Computed values

According to HSE06 hybrid DFT, Cd9Li [P4/mmm, #123] (lattice fixed to that of Ag9Li) (remark: doubtful: it relaxed to a cell whose proportions differ from the given one's by over 8%) has a density of states within about 0.2 eV of the Fermi energy of 0.236 states/eV per atom.
At the vdW-DF-cx level, Sc2IrAg [Fm-3m, #225] shows a density of states within about 0.2 eV of the Fermi energy of 0.618 states/eV per atom and a ⟨v_F⟩ of 4.763 10⁵ m/s.
At the r2SCAN meta-GGA level, YCu2Sn [Fm-3m, #225] shows a density of states within about 0.2 eV of the Fermi energy of 0.256 states/eV per atom.
At the r²SCAN+rVV10 level, Pt2CuGa [P4/mmm, #123] shows a density of states within about 0.2 eV of the Fermi energy of 0.192 states/eV per atom and a ⟨v_F⟩ of 5.511 10⁵ m/s.
According to r2SCAN meta-GGA, MgSc2Ag [Fm-3m, #225] (lattice fixed to that of MgY2Ag) has a density of states within about 0.2 eV of the Fermi energy of 1.030 states/eV per atom, a ⟨v_F⟩ of 3.510 10⁵ m/s, a polarization-averaged intraband plasma energy of 4.126 eV and a bulk resistivity × MFP, directional mean of 12.37 10⁻¹⁶ Ω m².
At the GGA-PBEsol level, CoAlSi [P21/m, #11] shows a density of states within about 0.2 eV of the Fermi energy of 0.481 states/eV per atom.
At the r2SCAN meta-GGA level, η-AuSn4 [Ccce, #68] ([001] axis strained by +1.6%, remaining dimensions unchanged) shows a density of states within about 0.2 eV of the Fermi energy of 0.411 states/eV per atom, an energy difference ΔE with respect to the unstrained lattice of 2.125 meV per atom and a tension-positive uniaxial stress of 1.559 GPa.
At the GGA-PBEsol level, TbCo2B2 [I4/mmm] (remark: not the ground state) shows a density of states within about 0.2 eV of the Fermi energy of 1.179 states/eV per atom, a spin polarisation of the electronic states near the Fermi level of -72.54 % and a maximum site-projected spin moment of 5.964 μB.
According to r2SCAN meta-GGA, Y3Ru2Au [P4/mmm] has a density of states within about 0.2 eV of the Fermi energy of 0.478 states/eV per atom, a polarization-averaged intraband plasma energy of 4.740 eV, a Drude plasma energy ħω_p along the c axis of 6.140 eV and a c-axis resistivity–mean free path product of 8.371 10⁻¹⁶ Ω m².
According to HSE06 hybrid DFT, Ta5Pt [C2/m] (-0.75% biaxial strain in the (100) plane) has a density of states within about 0.2 eV of the Fermi energy of 0.484 states/eV per atom, an energy difference ΔE with respect to the unstrained lattice of 1.977 meV per atom and an average in-plane stress (tensile positive) of -2.442 GPa.
According to r2SCAN meta-GGA, MgWPd6 [P4/mmm] has a density of states within about 0.2 eV of the Fermi energy of 0.322 states/eV per atom.
According to r2SCAN meta-GGA, Ta4CO [C2/m, #12] has a density of states within about 0.2 eV of the Fermi energy of 0.440 states/eV per atom.
According to GGA-PBEsol, NiPt [Pm-3m, #221] (lattice fixed to that of NiAl) has a density of states within about 0.2 eV of the Fermi energy of 1.538 states/eV per atom, a ⟨v_F⟩ of 3.111 10⁵ m/s and a maximum site-projected spin moment of 0.000 μB. Experiment gives unstrained Ni0.5Pt0.5 (alloy, Fm-3m) an ordered moment of 0.28 μB (for Ni, magnetic diffuse neutron scattering).
According to SCAN+rVV10, Zr2WSi6 [C222, #21] has a density of states within about 0.2 eV of the Fermi energy of 0.226 states/eV per atom.
At the r²SCAN+SOC level, D03 triiron aluminide ((111)-plane biaxial strain: +3.6%, cell clamped out of plane) shows a density of states within about 0.2 eV of the Fermi energy of 0.784 states/eV per atom, a maximum site-projected spin moment of 2.733 μB and a largest single-atom μ_orb (magnitude) of 0.072 μB. As measured, unstrained Fe3Al (ordered bcc, Fm-3m) has an ordered moment of 2.14 μB (for Fe, Fe site with eight Fe neighbours).
According to r²SCAN+D3(BJ), Sn3S5Se [P3m1] (on the lattice of V3S5Se) has a density of states within about 0.2 eV of the Fermi energy of 0.274 states/eV per atom.
At the DFT-LDA level, TaW [Cmmm, #65] shows a density of states within about 0.2 eV of the Fermi energy of 0.671 states/eV per atom and a ⟨v_F⟩ of 7.088 10⁵ m/s.
According to r²SCAN+rVV10+SOC, Pd5SnP [P4/mmm] has a density of states within about 0.2 eV of the Fermi energy of 0.444 states/eV per atom.
At the GGA-PBEsol level, Zr2PtAl3 [P3m1, #156] shows a density of states within about 0.2 eV of the Fermi energy of 0.668 states/eV per atom.
At the OFR2 level, NbMoRhAl [P4mm, #99] shows a density of states within about 0.2 eV of the Fermi energy of 0.851 states/eV per atom and a ⟨v_F⟩ of 2.898 10⁵ m/s.
According to r²SCAN+SOC, Hf4C3N [Cmmm] has a density of states within about 0.2 eV of the Fermi energy of 0.150 states/eV per atom.
According to GGA-PBEsol, MoPtAl2 [P4/mmm] has a density of states within about 0.2 eV of the Fermi energy of 0.648 states/eV per atom and a ⟨v_F⟩ of 3.843 10⁵ m/s.
According to MS-B86bl, Lu3C2 [P-3m1, #164] (lattice fixed to that of Y3C2) has a density of states within about 0.2 eV of the Fermi energy of 0.324 states/eV per atom.
According to LAK, MgCuNiAl [F-43m, #216] (lattice fixed to that of MgPtNiAl) has a density of states within about 0.2 eV of the Fermi energy of 0.373 states/eV per atom, a ⟨v_F⟩ of 8.413 10⁵ m/s and a maximum site-projected spin moment of 0.000 μB.